We ran r2SCAN on Pb2TeO5 (C2/m) and found that its mean distance between the tellurium site and the 4 closest atoms is 1.828 Å. We ran MEAM (force field) on MnFeNi6 (P4/mmm) (+1.5% biaxial strain in the (100) plane) and found that its V/N is 11.4 A^3/atom. When Cs2Ni2O3F2 (C2/m) is calculated with PBE+U, the largest single-site spin moment (m_max) is 2.020 Bohr magnetons. When SnWO5 (Pm) ((001) biaxial strain, ε = +0.8%) is calculated with PBEsol, the lattice parameter along the a axis is 3.820 Å, the b-axis lattice constant is 3.796 Å, the cell parameter along the c axis is 6.731 Å, the crystal density is 6.593 g/cm3, the mean nearest-neighbour (NN) spacing is 1.893 Å and the shortest bond length from O to its first coordination sphere is 1.789 Å. When Ti4CN3 (C2/m) ([100] axis strained uniaxially by -0.8%) is calculated with PET-OMat-S (machine-learned potential), the energy difference ΔE with respect to the unstrained lattice is 0.793 meV atom⁻¹ and the uniaxial normal stress (compression negative) is -3.253 GPa. We ran TPSS on a sheet of BiSbTe3 and found that its electron affinity χ is 4.39 eV. When sodium tetrafluoroaurate(III) (NaAuF4) (I4/mcm) is calculated with PBE, the V/N is 15.0 A^3/atom. In experiments on NaAuF4 (I4/mcm), the volume is 13.90 Å³/atom (diffraction). We ran HSE06 on Zn5SSe4 (I-4m2) and found that its calculated minimum direct band gap is 2.645 eV. In experiments on ZnS0.2Se0.8 (P63mc), the band gap is 2.84 eV (nanostructure, UV-vis absorption edge). When hcp lanthanum metal is calculated with PBEsol, the lowest q = 0 optical phonon frequency ν_opt (minus sign if imaginary) is 30.38 cm-1. We ran LAK on AgAlSeS (I212121) and found that its calculated energy gap is 2.36 eV. We ran PET-OMAD-S (machine-learned potential) on In5P4As (Cm) and found that its V/N is 25.9 A^3/atom. When high tridymite (silicon(IV) oxide) ([0001] axis strained uniaxially by -0.8%) is calculated with Vashishta (force field), the V/N is 17.1 A^3/atom. As measured, unstrained SiO2 (P63/mmc) has a volume of 15.23 Å³/atom (diffraction). We ran non-SCC DFTB (tight binding) on rock salt carborundum (Fm-3m) ((001) biaxial strain, ε = +1%) and found that its lowest q = 0 optical phonon frequency ν_opt (minus sign if imaginary) is 832.3 cm-1. We ran PET-MAD-S 1.6+D3(BJ) (machine-learned potential) on hexagonal caesium magnesium chloride and found that its V/N is 27.6 A^3/atom. We ran PBE+U on Na2ZnVF7 (Imma) and found that its V/N is 13.5 A^3/atom. When B2 RuTi (Pm-3m) is calculated with PBE, the crystal density is 8.468 g/cm3, the mean nearest-neighbour (NN) spacing is 2.667 Å, the lattice parameter along the a axis is 3.080 Å and the mean distance between the titanium site and the 8 closest atoms is 2.667 Å. In experiments on RuTi (Pm-3m), a = 3.067 Å (B2). When AgMnO2 (Cmcm) ((001) biaxial strain, ε = +2%) is calculated with PBEsol, the net spin moment is 1.00 μB/atom. When VGeSi (F222) is calculated with r2SCAN, the V/N is 13.5 A^3/atom. When T2-Ta5B2Si (I4/mcm) is calculated with PET-OMat-S (machine-learned potential), the bulk modulus B is 244 GPa. We ran HSE06@PBE on rutile GeO2 (P42/mnm) and found that its calculated energy gap is 3.32 eV. Experiment gives it a band gap of 4.68 eV (rutile). We ran PBEsol on wurtzite AlN (P63mc) (+2.4% uniaxial strain along [11-20]) and found that its V/N is 10.6 A^3/atom. Experimentally, unstrained AlN (P63mc) has a volume of 10.43 Å³/atom (diffraction). We ran PBE+U on lithium iron dioxide (LiFeO2) (Fd-3m) and found that its net spin moment is 1.25 μB/atom. We ran SevenNet-0 (machine-learned potential) on NbZrTiO6 (P3m1) and found that its ΔHf is -2.83 eV atom⁻¹. When LaIBr (P63mc) is calculated with PBE+D3(BJ), the total-energy difference E − E(ordered P-6m2) is -1.363 meV atom⁻¹.